With PET-MAD-S 1.6+D3(BJ) (machine-learned potential), we obtain for Ge1 S3 Zn1 (R3c) an elastic constant C11 of 132.2 GPa, an elastic constant C12 of 95.27 GPa, an elastic constant C13 of 50.27 GPa, an elastic constant C33 of 128.7 GPa, an elastic constant C44 of 2.33 GPa and a max. Γ phonon freq. (computed cell) of 370.8 cm-1. With PBE+D3(BJ), we obtain for an isolated sheet of Pt1 S2 (P3̄m1) (3-layer stack) a CBM depth below vacuum of 4.81 eV. Calculations on ordered Sn₀.₂₅Si₀.₂₅Ge₀.₅ (C2/m) with SCAN (remark: doubtful: so small a gap may close between the k-points) yield a calculated Eg of 0.02 eV. Calculations on copper replacing nickel (Cu_Ni) in Co1 Ni1 Pt2 Si4 (Pm) (1 out of 4) with r²SCAN yield a ΔE_sub of 1.34 eV. Calculations on ordered SnS₀.₅Se₁.₅ (Pm) with PBE+D3(BJ) yield an atomic volume of 24.8 Å^3/atom. With PBE+D3(BJ), we obtain for ordered SnTeS₀.₅Se₀.₅ (Cm) an atomic volume of 27.0 Å^3/atom. Calculations on ordered GaAs₀.₂₅P₀.₇₅ (P4̄3m) with GW (G0W0 from PBE) yield a calculated Eg of 1.83 eV. Experimentally, GaAs0.25P0.75 (alloy, F-43m) has a band gap of 2.12 eV (300 K, indirect, single-crystal epitaxial film, optical measurement). Calculations on the (0001) surface of Lu (P63/mmc) (8.0 Å film) with r2SCAN+D3(BJ) (remark: doubtful: it includes the strain energy of another functional's geometry) yield a specific surface energy of 1.44 J/m2. With HSE, we obtain for the (100) surface of Rb2PtS2 (Immm) (5.5 Å film) a vacuum work function of 3.69 eV. With LAK, we obtain for a (100) slab of Ag3 P1 S4 (Pmn2₁) (t_film = 15.1 Å) (remark: doubtful: it includes the strain energy of another functional's geometry) a specific surface energy of 0.33 J/m2. Calculations on PbHgTe2 (R3m) with PBE+D3(BJ) yield a ΔHf of -0.03 eV atom⁻¹. Calculations on a (112̄0) slab of As1 B2 Sb1 (R3m) (t_film = 3.5 Å) with rSCAN yield a CBM depth below vacuum of 4.11 eV. Calculations on a (110) slab of La1 O1 S1 (Cmce) (t_film = 8.0 Å) with PBEsol+D3(BJ) yield a calculated Eg of 1.94 eV. Experimentally, La1 O1 S1 (Cmce) has an optical gap of 2.56 eV (the onset of absorption within the sulphur pairs, at an unstated temperature, by diffuse reflectance, on a powder). Calculations on a (112̄0) slab of As1 Cd2 Mg1 P1 (P3m1) (t_film = 8.4 Å) with GGA-PBEsol yield a CBM depth below vacuum of 4.39 eV. With GGA-PBEsol, we obtain for the (110) surface of YPtCd (I4mm) (10.3 Å film) a vacuum work function of 3.84 eV. With LDA, we obtain for a sheet of CdSiCl6 (R3) (2 layers) (remark: doubtful) a CBM depth below vacuum of 4.21 eV. With PET-OMat-S (machine-learned potential), we obtain for Al1 Ga1 In4 P6 (Pm) a bulk modulus of 64 GPa. With LDA, we obtain for P substituting for S in PtSTe (P3m1) (1 in 9) a DOS near EF (about ±0.4 eV) of 0.271 states/eV per atom. With PBEsol+D3(BJ), we obtain for a neutral Sn interstitial in Sn2Si3GeN8 (Pm) (28-atom cell, from the pure elements) (remark: doubtful: it includes the strain energy of another functional's geometry) a defect formation energy of 1.85 eV. Calculations on the (100) surface of Cu2GeTe3 (Imm2) (6.4 Å film) with SevenNet-0 (machine-learned potential) yield a specific surface energy of 0.20 J/m2. With GGA-PBE, we obtain for the (111) surface of NiCu2 (Fm-3m) (12.7 Å film) an average nearest-neighbor distance of 2.348 Å, a separation of the film's two opposite outermost atomic planes of 10.47 Å and a minimum interatomic distance of 2.281 Å. With r2SCAN+rVV10, we obtain for Cd substituting for Re in ReRu3 (P63/mmc) (1 in 6) a DOS near EF (about ±0.4 eV) of 0.843 states/eV per atom. With LAK, we obtain for α-Sn (remark: doubtful) a DOS near EF (about ±0.4 eV) of 0.045 states/eV per atom. Calculations on gold replacing magnesium (Au_Mg) (site 2 of 2) in ordered Mg₀.₂₅Cd₀.₃₇₅Zn₀.₃₇₅O (P3m1) (Au doping level: 16.7%) with GGA-PBEsol yield a net spin magnetisation per cell of 1.069 Bohr magnetons and a maximum spin magnetic moment on a single atom of 0.467 Bohr magnetons.